Computed values

r2SCAN gives Ru substituting for Fe in Sr2FeO3F in I4mm (1 in 4) a lattice parameter along the a axis of 3.887 angstrom, a lattice parameter c of 12.91 angstrom, a ⟨d⟩ from the doped site to its 5 NNs of 2.011 angstrom and a relative change in volume per atom of 0.739 %.
r²SCAN+D3(BJ) predicts that zinc replacing titanium (Zn_Ti) in CdI2-type TiTe₂ (1 in every 9 substituted) has a lattice parameter along the a axis of 3.807 angstrom, a lattice parameter c of 6.489 angstrom, a ⟨d⟩ from the doped site to its 6 NNs of 2.805 angstrom and a relative change in volume per atom of 0.496 %.
r²SCAN+rVV10 predicts that aluminum replacing molybdenum (Al_Mo) in MoWSSe₃ in #187 (1 in every 6 substituted) has a lattice parameter along the a axis of 3.280 angstrom, a lattice parameter c of 25.95 angstrom, a ⟨d⟩ from the doped site to its 6 NNs of 2.560 angstrom and a relative change in volume per atom of 0.789 %.
r2SCAN gives sodium replacing magnesium (Na_Mg) (5-fold site) in Mg₃BN₃ in #123 (1 in every 24 substituted) a lattice parameter along the a axis of 3.089 angstrom, a lattice parameter c of 7.850 angstrom, a ⟨d⟩ from the doped site to its 5 NNs of 2.363 angstrom and a relative change in volume per atom of 0.338 %.
r2SCAN gives P substituting for Sn in GeSiCSn in I212121 (1 in 8) a lattice parameter along the a axis of 5.176 angstrom, a lattice parameter b of 5.335 angstrom, a lattice parameter c of 10.12 angstrom, a ⟨d⟩ from the doped site to its 2 NNs of 1.894 angstrom and a relative change in volume per atom of -2.583 %.
r²SCAN+D3(BJ) gives Sb substituting for Se (site 4 of 4) in HfZr2TaSe8 in C2/m (1 in 16) a lattice parameter along the a axis of 25.73 angstrom, a lattice parameter b of 3.684 angstrom, a lattice parameter c of 6.403 angstrom, a ⟨d⟩ from the doped site to its 3 NNs of 2.902 angstrom and a relative change in volume per atom of 0.293 %.
r2SCAN gives In₄PAsSb₂ in #38 a lattice parameter along the a axis of 4.441 angstrom, a lattice parameter b of 8.880 angstrom and a lattice parameter c of 12.59 angstrom.
HSE06 gives hafnium replacing lutetium (Hf_Lu) in LuAG (Al₅Lu₃O₁₂) (1 in every 12 substituted) a lattice parameter along the a axis of 11.89 angstrom, a ⟨d⟩ from the doped site to its 8 NNs of 2.308 angstrom and a relative change in volume per atom of -0.331 %.
r2SCAN predicts that Zr₂Hf₄CN₅ in #12 has a lattice parameter along the a axis of 5.589 angstrom, a lattice parameter b of 9.701 angstrom and a lattice parameter c of 5.595 angstrom.
PBEsol predicts that tellurium replacing chlorine (Te_Cl) in NaCl in #71 (1-in-16 doping, with +0.75% equibiaxial strain parallel to (110)) has a lattice parameter along the a axis of 4.038 angstrom, a lattice parameter b of 3.997 angstrom, a lattice parameter c of 5.653 angstrom, a ⟨d⟩ from the doped site to its 6 NNs of 3.010 angstrom and a relative change in volume per atom of 2.854 %.
r2SCAN gives SnAg₇Au₃ in #156 a lattice parameter along the a axis of 5.761 angstrom and a lattice parameter c of 7.196 angstrom.
r2SCAN gives Co₂NiSe₄ in #141 a lattice parameter along the a axis of 6.947 angstrom and a lattice parameter c of 9.827 angstrom.
r2SCAN gives Co substituting for Pt in Mg6PtIn2 in P31m (1 in 6) a lattice parameter along the a axis of 8.040 angstrom, a lattice parameter c of 3.369 angstrom, a ⟨d⟩ from the doped site to its 11 NNs of 2.809 angstrom and a relative change in volume per atom of -0.719 %.
r2SCAN gives germanium replacing tin (Ge_Sn) in SnBePAs in #24 (1 in every 8 substituted) a lattice parameter along the a axis of 5.485 angstrom, a lattice parameter b of 5.489 angstrom, a lattice parameter c of 11.02 angstrom, a ⟨d⟩ from the doped site to its 4 NNs of 2.423 angstrom and a relative change in volume per atom of -1.448 %.
HSE06 predicts that antimony replacing silicon (Sb_Si) in Bi₂SiO₅ in #36 (1 in every 4 substituted) has a lattice parameter along the a axis of 15.36 angstrom, a lattice parameter b of 5.548 angstrom, a lattice parameter c of 5.678 angstrom, a ⟨d⟩ from the doped site to its 4 NNs of 1.957 angstrom and a relative change in volume per atom of 7.420 %.
r2SCAN gives NaRuBi2O6 in R3 a lattice parameter along the a axis of 5.675 angstrom and a lattice parameter c of 14.54 angstrom.
r2SCAN predicts that InNiLa in #189 has a lattice parameter along the a axis of 7.515 angstrom, a lattice parameter c of 4.110 angstrom, a calculated density of 7.743 g/cm3, a mean NN distance of 2.881 angstrom and a separation of the closest pair of atoms of 2.732 angstrom. When InNiLa (P-62m) is measured, a = 7.591, c = 4.05 Å.
r2SCAN gives Ta₂As₃P in #12 a lattice parameter along the a axis of 9.270 angstrom, a lattice parameter b of 3.398 angstrom and a lattice parameter c of 13.41 angstrom.
PBEsol gives strontium replacing yttrium (Sr_Y) (site 3 of 3) in Y₅LaSb₆ in #12 (1 in every 15 substituted) a lattice parameter along the a axis of 7.593 angstrom, a lattice parameter b of 13.16 angstrom, a lattice parameter c of 7.591 angstrom, a ⟨d⟩ from the doped site to its 6 NNs of 3.179 angstrom and a relative change in volume per atom of 1.224 %.
r2SCAN predicts that ZnMgO₂ in #25 has a lattice parameter along the a axis of 3.230 angstrom, a lattice parameter b of 6.446 angstrom and a lattice parameter c of 9.080 angstrom.
HSE06 gives SnIrTiLi in #216 a lattice parameter along the a axis of 6.248 angstrom, a calculated density of 9.961 g/cm3, a mean NN distance of 2.705 angstrom and a mean interatomic distance between lithium and its 8 nearest neighbouring atoms of 2.705 angstrom.
r2SCAN predicts that TaGeSb in P4/nmm has a lattice parameter along the a axis of 3.742 angstrom, a lattice parameter c of 8.165 angstrom, a calculated density of 10.90 g/cm3, a mean NN distance of 2.758 angstrom and a separation of the closest pair of atoms of 2.646 angstrom.
r²SCAN+D3(BJ) predicts that phosphorus replacing tellurium (P_Te) (site 8 of 8) in NbHf₂TiTe₈ in #1 (1 in every 16 substituted) has a lattice parameter along the a axis of 3.822 angstrom, a lattice parameter b of 6.653 angstrom, a lattice parameter c of 13.86 angstrom, a ⟨d⟩ from the doped site to its 3 NNs of 2.494 angstrom and a relative change in volume per atom of -1.410 %.
r2SCAN predicts that gold replacing magnesium (Au_Mg) (13-fold site) in Ag₂RhMg₃ in #123 (1 in every 12 substituted) has a lattice parameter along the a axis of 3.172 angstrom, a lattice parameter c of 10.06 angstrom, a ⟨d⟩ from the doped site to its 13 NNs of 2.929 angstrom and a relative change in volume per atom of -0.081 %.